DFT results

Formula; Space group; System; Method; Result; observed
InGa3S4; P3m1; -; PBE+D3(BJ); volume 22.5 Å3/atom; -
Sn3V2S2Se8; P3m1; -; r2SCAN; "density of states within about 0.4 eV of the Fermi energy 0.351 states/eV per atom; spin polarization near EF 73.28 %; maximum site-projected spin moment 1.508 Bohr magnetons"; -
CaFeSi2O6; C2/c; -; PBEsol+U; maximum site-projected spin moment 3.680 Bohr magnetons; -
NbPBr; P3m1, #156; -; LDA; computed electronic band gap 0.00 eV; -
In2Sb2S3Te3; Cm; -; PET-OMat-S (machine-learned potential); E_f -0.24 eV/atom; -
Mg3Mn3CrO8; C2/m, #12; -; PBE+U; maximum site-projected spin moment 4.560 Bohr magnetons; -
SrTaNb2C6; Cm, #8; under biaxial strain of -2.4% in the (010) plane; PBE; "a-axis lattice constant 6.749 Å; lattice parameter b 11.82 Å; lattice parameter c 3.276 Å; volumetric mass density 7.048 g/cm^3; mean nearest-neighbor separation 1.724 Å; minimum first-shell distance around Sr 2.676 Å"; -
Pt3PdGe2Si2; Pm; -; PBEsol; "volumetric mass density 12.01 g/cm^3; mean nearest-neighbor separation 2.462 Å; a-axis lattice constant 5.684 Å; lattice parameter b 3.613 Å; lattice parameter c 6.014 Å; conventional-cell β 90.10 deg"; -
Zr2Fe; I4/mcm; +1.12% shear strain between [001] and [110]; r2SCAN; computed electronic band gap 0.00 eV; unstrained Zr2Fe (I4/mcm): band gap = 0 eV (a metal, no gap)
PbO; -; sheet, +1.5% biaxial strain in its plane; LDA; electron affinity (EA) 2.36 eV; -
RbH2PO3Te; Cm, #8; -; PBEsol; "volumetric mass density 3.518 g/cm^3; mean nearest-neighbor separation 1.583 Å; a-axis lattice constant 6.733 Å; lattice parameter b 6.459 Å; lattice parameter c 6.634 Å; conventional-cell β 105.8 deg"; -
TiSi4C5; R3m, #160; external pressure of 6 GPa; r2SCAN; computed direct band gap 1.853 eV; -